{"compound": "orthorhombic KBaI3", "space_group": "No. 63", "method": "B3LYP", "calculated band gap E_g [eV]": 5.0}
{"compound": "tetragonal Ti3Mo2Al", "space_group": "No. 123", "method": "LDA", "DOS near E_F (about ±0.2 eV) [states/eV per atom]": 0.983}
{"compound": "tetragonal CuPt2Zn", "space_group": "No. 119", "method": "r²SCAN", "volume [Å³ per atom]": 14}
{"compound": "monoclinic CaGeCl4", "space_group": "No. 12", "method": "LDA", "volume [Å³ per atom]": 24}
{"compound": "rhombohedral In4GaAs2Bi3", "space_group": "No. 160", "method": "TPSS", "calculated band gap E_g [eV]": 0.0}
{"compound": "A-type lanthanum sesquioxide", "method": "r2SCAN+D3(BJ)", "volume [Å³ per atom]": 16, "measured": "La2O3 (Ia-3): volume 18.62 Å³/atom (diffraction)"}
{"compound": "tetragonal BaCu2P2", "space_group": "No. 129", "method": "HISS", "remark": "without LO-TO splitting", "ω_max(Γ) [cm⁻¹]": 267}
{"compound": "cubic Sr2RuAlO6", "space_group": "No. 225", "system": "biaxially strained by +1% in the (001) plane", "method": "r²SCAN", "remark": "not the ground state", "calculated band gap E_g [eV]": 0.5}
{"compound": "Be2Ge2P3Bi", "space_group": "C2", "method": "PET-OMat-S (machine-learned potential)", "incompressibility [GPa]": 68}
{"compound": "rhombohedral BeZn3Te4", "space_group": "No. 160", "system": "applied [1-100]–[0001] shear of +4.5%", "method": "PBEsol", "low-frequency dielectric constant": 11}
{"compound": "trigonal La4Lu2O9", "space_group": "No. 164", "method": "r²SCAN", "wavenumber of the lowest-lying optical phonon at the Brillouin zone centre (negative if imaginary) [cm⁻¹]": 47.35}
{"compound": "TiAu2Ga", "space_group": "P63/mmc", "system": "on the lattice of TiPt2Ga", "method": "PBEsol", "calculated band gap E_g [eV]": 0.0}